DFT results

Crystal; Symmetry; System; Method; Remark; V/N [A^3/atom]; measured
Ga8CoY2; P4/mmm; uniaxial strain ε = +2% along [001]; r2SCAN meta-GGA; -; 17.9; -
Nb3TaN4; P-6m2; +1.5% isotropic strain within the (10-10) plane; DFT (PBEsol); -; 10.6; -
TaLaP2Cl2; R-3m; pressurized to 6 GPa; PET-MAD-S 1.6 (machine-learned potential); -; 21.0; -
MoW2Ge3Si3; I4mm; -1% isotropic strain within the (001) plane; r2SCAN meta-GGA; -; 14.0; -
Ge2Si; P3m1; uniaxial strain ε = +1% along [11-20]; Tersoff (force field); -; 21.8; -
Mo5W3N8; Cm; +2% isotropic strain within the (001) plane; PET-MAD-S 1.6 (machine-learned potential); -; 10.4; -
cubic Sn2Bi2O7; -; uniaxial strain ε = +1% along [001]; DFT (PBE); -; 14.2; -
Ge7C; Pmn2_1; -; r2SCAN meta-GGA; -; 19.9; -
ReSnSe4; P-3m1; pressurized to 0.5 GPa; rev-vdW-DF2; -; 22.9; -
hcp Ag; P63/mmc; -; DFT (PBEsol); -; 16.7; volume = 17.81 Å³/atom (diffraction)
Ga3Zr; I4/mmm; -; PET-MAD-S 1.6 (machine-learned potential); -; 17.2; volume = 17.21 Å³/atom (diffraction)
trigonal Te; P3121; at 4.5 GPa; PBE+D3(BJ); -; 29.0; Te (P3121) at ambient pressure: volume = 34.00 Å³/atom (diffraction)
TiZrBa2O6; Pmm2; -3% isotropic strain within the (001) plane; DFT (PBEsol); -; 13.5; -
PbCsClBr2; P4/mmm; -; WC; -; 39.3; -
CuPdLa2Sb4; P-4m2; +1.5% isotropic strain within the (001) plane; PET-MAD-S 1.6 (machine-learned potential); -; 25.6; -
La5N4Sb; C2/m; -1% isotropic strain within the (010) plane; PET-OMat-S (machine-learned potential); -; 22.5; -
K4PI; R-3m; -; DFT-LDA; -; 39.2; -
SnGe; R-3m; +1.5% isotropic strain within the (0001) plane; DFT-LDA; -; 28.8; -
W; -; -; r2SCAN meta-GGA; -; 15.7; volume = 15.85 Å³/atom (298 K, diffraction)
MoWS2Se2; P-6m2; +0.5% isotropic strain within the (0001) plane; rev-vdW-DF2; -; 19.7; -
hexagonal WO3; P6/mmm; at 20 GPa; DFT (PBE); -; 14.0; WO3 (P6/mmm) at ambient pressure: volume = 14.99 Å³/atom (diffraction)
Ti3SrBa2O9; P4mm; +3% isotropic strain within the (100) plane; rigid-ion Morse (force field); doubtful; 12.9; -
In3Ni2; P-3m1; pressurized to 4 GPa; PET-OMAD-S (machine-learned potential); -; 16.8; In3Ni2 (P-3m1) at ambient pressure: volume = 17.65 Å³/atom (diffraction)
AgLi3; Fm-3m; -; BLYP; -; 16.9; -
HfSiC2; R3m; -; DFT (PBEsol); -; 13.0; -
ReSeTe; P-6m2; -; PBE+D3(BJ); -; 21.6; -
Sn3GeSi2N8; Pm; -; PBE+D3(BJ); -; 13.9; -
Cu8O2SeS; F-43m; -2% isotropic strain within the (001) plane; DFT (PBEsol); -; 16.3; -
Ru; -; -; r2SCAN+rVV10; -; 13.4; volume = 13.57 Å³/atom (diffraction)
AlIn2ScO6; R3; -; DFT (PBEsol); -; 11.3; -
V2La2O9; C2/m; pressurized to 10 GPa; DFT (PBEsol); -; 12.2; -
Bi2ScLaO6; R3; -; DFT-LDA; -; 15.0; -